Calculated properties

PBEsol run on LiAgCl₂ (lithium silver chloride) (R3m), (112̄0) slab, 4.0 Å film finished: ionization potential = 6.37 eV
PBEsol+D3 run on Cd₂ClI₃ (R3̄m), freestanding sheet, 1 layer finished: ionization potential = 6.26 eV
PBE+D3(BJ) run on TiSn₂S₆ (titanium tin sulfide) (C2/m), freestanding sheet, 2 layers finished: ionization potential = 6.37 eV
PBEsol run on CoNbO₄ (cobalt niobium oxide) (C2/m), (110) slab, 7.2 Å film finished: ionization potential = 5.82 eV
PBE run on indium phosphide, (110) slab, 6.3 Å film finished: ionization potential = 5.22 eV [observed: ionisation energy = 5.69 eV (zincblende, (110) face, 300 K, photoemission)]
r2SCAN run on copper chromium disulfide (R3m), (112̄0) slab, 6.9 Å film finished: ionization potential = 5.03 eV
PBE0@PBE run on scheelite-type hafnium germanate, (001) slab, 7.9 Å film finished: ionization potential = 9.19 eV
LDA run on C₂SiTi (P3m1), (112̄0) slab, 8.1 Å film finished: ionization potential = 4.59 eV
PBE run on Mg2CdZnS4 (P3m1), (11-20) surface, 6.0 Å film finished: ionization potential = 6.17 eV
PBEsol run on GeSiSn (Imm2), (100) slab, 8.3 Å film, hydrogen-capped finished: ionization potential = 4.43 eV
PBEsol run on CaIn2P2 (P63/mmc), (11-20) surface, 4.0 Å film finished: ionization potential = 4.13 eV
RPBE run on SSe₃W₂ (Cm), freestanding sheet, 1 layer (remark: doubtful) finished: ionization potential = 5.19 eV
HSE06 run on gallium antimonide, (110) slab, 6.5 Å film finished: ionization potential = 4.98 eV [observed: ionisation energy = 4.91 eV ((110) face)]
HSEsol run on bismuth selenide, neutral Se vacancy (3-fold site) in a sheet, 35-atom cell (remark: doubtful) finished: ionization potential = 5.74 eV
PBE run on zinc blende ZnO, (110) slab, 4.9 Å film finished: ionization potential = 5.89 eV [observed: ZnO (P63mc): ionisation energy = 7.47 eV]
PBEsol run on YSc₃InN₅ (yttrium scandium indium nitride) (I4mm), (110) slab, 9.2 Å film finished: ionization potential = 3.57 eV
HSE06@PBE run on GaTe (R3m), sheet, 1 layer finished: ionization potential = 5.66 eV [observed: GaTe (C2/m): ionisation energy = 4.95 eV]
LDA run on CdSSeZn (Pmc2₁), (010) slab, 14.1 Å film finished: ionization potential = 5.89 eV
LDA run on Al4PAs3 (Cm), (010) surface, 4.0 Å film finished: ionization potential = 5.95 eV
HSE06 run on BiSbSeTe₂ (P2₁/m), freestanding sheet, 2 layers finished: ionization potential = 5.12 eV
HSE06@PBE run on beta-InSe (P63/mmc), sheet, 1 layer finished: ionization potential = 6.45 eV
HSE06@PBE run on t-hafnium oxide, (100) slab, 14.4 Å film finished: ionization potential = 6.97 eV
PBE run on α-gallium oxide, (0001) slab, 4.5 Å film finished: ionization potential = 6.17 eV
PBEsol0 run on anti-K2NiF4-type Ca₄OP₂, (100) slab, 9.0 Å film finished: ionization potential = 3.63 eV
HSE06@PBE run on zinc-blende GaAs (F-43m), (110) surface, 4.0 Å film finished: ionization potential = 5.59 eV [observed: ionisation energy = 5.56 eV ((110) face)]
rev-vdW-DF2 run on BiSbSnTe₄ (R3m), freestanding sheet, 1 layer finished: ionization potential = 5.17 eV
LDA run on Bi2Te2Se, neutral Te-on-Se antisite in a sheet, under -1% of biaxial strain in its plane, 35-atom cell finished: ionization potential = 5.51 eV
r2SCAN run on Mg₄ZnS₅ (magnesium zinc sulfide) (C2/m), (100) slab, 15.9 Å film finished: ionization potential = 5.19 eV
PBE+D3 run on Te2GeO6 (P21/c), (010) surface, 6.9 Å film finished: ionization potential = 6.44 eV
PBEsol run on 9R-zinc sulfide, (112̄0) slab, 5.7 Å film finished: ionization potential = 6.15 eV [observed: ZnS (phase not stated): ionisation energy = 7.6 eV]
PBE run on GeN₄SiSn (P2₁/m), (010) slab, 6.3 Å film finished: ionization potential = 5.91 eV
PBE run on indium antimonide, (110)-oriented film, about 9 Å thick, with As for the outermost Sb finished: ionization potential = 4.69 eV